First-principles data

When pseudobrookite magnesium dititanate is calculated with r2SCAN, the volume is 11 Å³ per atom. In the lab, it shows a volume of 11.37 Å³/atom (diffraction).
We ran r2SCAN+rVV10 on α-MoSi2 (I4/mmm) and found that its volume is 13 Å³ per atom. In experiments on it, the volume is 13.42 Å³/atom (diffraction).
We ran r2SCAN+U+rVV10 on AlMoO3 (P21/m, #11) and found that its volume is 12 Å³ per atom.
We ran r2SCAN on Ce3Zr5O16 (C222, #21) and found that its volume is 12 Å³ per atom.